Computed values

1. YOH (space group R-3m): r2SCAN lowest optical phonon at the zone centre (negative if imaginary) 132.6 cm⁻¹, mean electronic relative permittivity 4.332, long-wavelength refractive index (mean over directions) 2.082, birefringence (extraordinary less ordinary index) -0.054
2. CdScLaMg (space group Imm2, orthorhombic): MACE-MPA-0 (machine-learned potential) highest zone-centre vibration of the computed cell 201.6 cm⁻¹
3. Zn₄SSe₂Te (space group Pmm2, orthorhombic), +1.2% shear strain between [100] and [010]: PBEsol energy relative to the unstrained cell 0.188 meV/atom, shear stress 0.219 GPa
4. ZnMg₃O₄ (space group Cmmm, orthorhombic), +2% biaxial strain in the (001) plane: PBEsol lowest optical phonon at the zone centre (negative if imaginary) 147.0 cm⁻¹, mean lattice thermal conductivity at 300 K 13.39 W/(m K), mean lattice thermal conductivity at 300 K with a single isotope of each element 13.76 W/(m K)
5. PSeCl (space group R3m, rhombohedral): r2SCAN+D3(BJ) volume 22.1 Å³ per atom
6. In2O3 (space group Pbcn), +3% biaxial strain in the (010) plane, other dimensions held: HSE06 (remark: without LO-TO splitting) highest zone-center phonon frequency 571 cm⁻¹ [expt.: unstrained In2O3 (cubic bixbyite, Ia-3): highest zone-centre phonon 628 cm⁻¹ (powder, 300 K, Raman scattering)]
7. Ti4N (space group Pm-3m), on the lattice of Zr4N: PBEsol+DMFT largest lasting moment of a d shell in the paramagnet 0.710 μB, largest instantaneous moment of a d shell 1.816 μB, mass enhancement of the quasiparticles 1.499
8. CaNiPdSi2 (space group I-4m2): HSE06 density of states within about 0.2 eV of the Fermi level 0.445 states/eV per atom, shear modulus (Hill average) 47.53 GPa, Young's modulus (Hill average) 125.0 GPa, elastic constant C11 172.7 GPa, elastic constant C12 60.10 GPa, elastic constant C13 93.58 GPa